Simulation summary

1. TaIrRh (10-10) [P6₃/mmc, no. 194], film 3.8 angstroms in thickness: DFT (r2SCAN) D(E) averaged from about 0.2 eV below to about 0.2 eV above EF 0.777 states/eV per atom
2. SrMg₂Zn₂In₂ (11-20) [R-3m, no. 166], film 11.5 angstroms in thickness: hybrid DFT (HSE06) (remark: doubtful) D(E) averaged from about 0.2 eV below to about 0.2 eV above EF 0.368 states/eV per atom
3. Ti₂NbPd [P4/mmm, no. 123]: hybrid DFT (HSE06) D(E) averaged from about 0.2 eV below to about 0.2 eV above EF 0.651 states/eV per atom, mean Fermi velocity ⟨vF⟩ 5.136 10⁵ m/s
4. FePdP [P4/nmm], (100) surface, 10.8 Å film: hybrid DFT (HSE06) D(E) averaged from about 0.2 eV below to about 0.2 eV above EF 0.190 states/eV per atom, spin polarisation near the Fermi level -0.44 %, highest spin moment of any atom 2.808 μ_B
5. V₃Mo₂ (11-20) [R-3m, no. 166], film 4.2 angstroms in thickness: HISS D(E) averaged from about 0.2 eV below to about 0.2 eV above EF 1.085 states/eV per atom
6. Mn₂FeNi [I-4m2, no. 119]: DFT (r2SCAN) D(E) averaged from about 0.2 eV below to about 0.2 eV above EF 0.798 states/eV per atom, mean Fermi velocity ⟨vF⟩ 3.180 10⁵ m/s, spin polarisation near the Fermi level -60.66 %, highest spin moment of any atom 3.641 μ_B
7. Au₈Sb [I4/mmm, no. 139]: hybrid DFT (HSE06) D(E) averaged from about 0.2 eV below to about 0.2 eV above EF 0.261 states/eV per atom
8. Sr4IrPd [C2/c], (001) surface, 6.4 Å film: DFT (r2SCAN) D(E) averaged from about 0.2 eV below to about 0.2 eV above EF 0.720 states/eV per atom
9. CrRu2 [C2/m], (100) surface, 9.3 Å film: v2-sregTM D(E) averaged from about 0.2 eV below to about 0.2 eV above EF 1.165 states/eV per atom
10. BaAg2VS4 [I222], (010) surface, 10.5 Å film: DFT-PBEsol D(E) averaged from about 0.2 eV below to about 0.2 eV above EF 0.308 states/eV per atom, spin polarisation near the Fermi level 99.31 %, highest spin moment of any atom 1.466 μ_B
11. UB₂C (001) [Pmma, no. 51], film 4.1 angstroms in thickness: SG4 D(E) averaged from about 0.2 eV below to about 0.2 eV above EF 1.495 states/eV per atom
12. ErTiGe [P4/nmm, no. 129]: r²SCAN+SOC D(E) averaged from about 0.2 eV below to about 0.2 eV above EF 1.281 states/eV per atom, highest spin moment of any atom 2.570 μ_B, max. abs. orbital moment on a single atom 2.221 μ_B [lab value: ordered moment 8.6 μB (for Er, give or take 0.2, at 2 K, by neutron diffraction, on a powder)]
13. Ca₂MgIn₆, thin (10-10)-oriented layer, ~11 Å thick, indexed on the ordered crystal's axes, outermost In replaced by Al: DFT (LDA) D(E) averaged from about 0.2 eV below to about 0.2 eV above EF 0.406 states/eV per atom
14. ScZrSnC [P63mc], (10-10) surface, 11.6 Å film: DFT-PBEsol (remark: doubtful) D(E) averaged from about 0.2 eV below to about 0.2 eV above EF 0.482 states/eV per atom
15. potassium hexabromoiridate(IV) (K₂IrBr₆) [C2/m, no. 12]: DFT-PBEsol D(E) averaged from about 0.2 eV below to about 0.2 eV above EF 0.764 states/eV per atom, spin polarisation near the Fermi level -34.07 %, highest spin moment of any atom 0.421 μ_B
16. L12 TmIn₃: MS0 D(E) averaged from about 0.2 eV below to about 0.2 eV above EF 2.018 states/eV per atom, mean Fermi velocity ⟨vF⟩ 1.970 10⁵ m/s, spin polarisation near the Fermi level -79.15 %, highest spin moment of any atom 1.451 μ_B
17. Ba₅CaMg₄ (101) [P4/mmm, no. 123], film 12.7 angstroms in thickness: hybrid DFT (HSE06) (remark: doubtful) D(E) averaged from about 0.2 eV below to about 0.2 eV above EF 0.948 states/eV per atom
18. Nb4CrN5 [I4/m], (110) surface, 9.7 Å film: v2-sregTM D(E) averaged from about 0.2 eV below to about 0.2 eV above EF 0.443 states/eV per atom, spin polarisation near the Fermi level 5.71 %, highest spin moment of any atom 2.459 μ_B
19. ZrAuCu, thin (100)-oriented layer, ca. 8 Å thick, outermost gold exchanged for titanium: WC D(E) averaged from about 0.2 eV below to about 0.2 eV above EF 1.017 states/eV per atom, highest spin moment of any atom 0.002 μ_B
20. Hf₂ZrNbN₄ (100) [I-4m2, no. 119], film 11.2 angstroms in thickness: r²SCAN+SOC D(E) averaged from about 0.2 eV below to about 0.2 eV above EF 0.342 states/eV per atom
21. Fe2Pt3Al [Cmmm], (010) surface, 5.8 Å film: DFT (r2SCAN) D(E) averaged from about 0.2 eV below to about 0.2 eV above EF 0.574 states/eV per atom, spin polarisation near the Fermi level -61.96 %, highest spin moment of any atom 3.339 μ_B
22. Ba₂TaS₂Se₂ (100) [I4/mmm, no. 139], film 4.8 angstroms in thickness: HSEsol D(E) averaged from about 0.2 eV below to about 0.2 eV above EF 0.458 states/eV per atom
23. MgTi₄N₅ (001) [Immm, no. 71], film 7.5 angstroms in thickness: HISS D(E) averaged from about 0.2 eV below to about 0.2 eV above EF 0.322 states/eV per atom
24. MgSc2Hf [P4/mmm], (110) surface, 4.5 Å film: MGGAC D(E) averaged from about 0.2 eV below to about 0.2 eV above EF 0.980 states/eV per atom
25. CaMgCu [Pbcm], (100) surface, 11.4 Å film: vdW-DF2 (remark: doubtful) D(E) averaged from about 0.2 eV below to about 0.2 eV above EF 0.573 states/eV per atom
26. hexagonal UPt₃: PBEsol+SOC (remark: doubtful) D(E) averaged from about 0.2 eV below to about 0.2 eV above EF 1.746 states/eV per atom, highest spin moment of any atom 0.862 μ_B, max. abs. orbital moment on a single atom 1.367 μ_B [lab value: ordered moment 0.02 μB (MgCd3 type, for U, approximate value, neutron diffraction)]
27. Zr6C2N [P42/mnm], (101) surface, 9.5 Å film: HISS D(E) averaged from about 0.2 eV below to about 0.2 eV above EF 0.413 states/eV per atom
28. Ti3Zn2Ga [P4/mmm], (110) surface, 7.9 Å film: r²SCAN+D3(BJ)+SOC D(E) averaged from about 0.2 eV below to about 0.2 eV above EF 1.145 states/eV per atom
29. La₂YNi (110) [P4mm, no. 99], film 7.4 angstroms in thickness: vdW-DF D(E) averaged from about 0.2 eV below to about 0.2 eV above EF 1.317 states/eV per atom
30. Pd₅Cu₄ (110) [I4/mmm, no. 139], film 11.4 angstroms in thickness: hybrid DFT (HSE06) D(E) averaged from about 0.2 eV below to about 0.2 eV above EF 0.320 states/eV per atom
31. VNiGa₂ (110) [P4/mmm, no. 123], film 7.7 angstroms in thickness: DFT-PBEsol D(E) averaged from about 0.2 eV below to about 0.2 eV above EF 0.700 states/eV per atom
32. Y5PtZn4 [P4/mmm], (110) surface, 7.5 Å film: DFT (r2SCAN) D(E) averaged from about 0.2 eV below to about 0.2 eV above EF 0.887 states/eV per atom